Calculated properties

Compound, Symmetry, Theory, Local spin moment on Fe [μ_B], measured
γ′-Fe4N, Pm-3m, BEEF-vdW, 3.01, "ordered moment = 2.01 μB (γ', for Fe, Fe(II) face-centre site, neutron or hyperfine field)"
chalcopyrite FeCuS2, -, rev-vdW-DF2, 2.85, "ordered moment = 3.85 μB (chalcopyrite, tetragonal, for Fe, powder neutron diffraction)"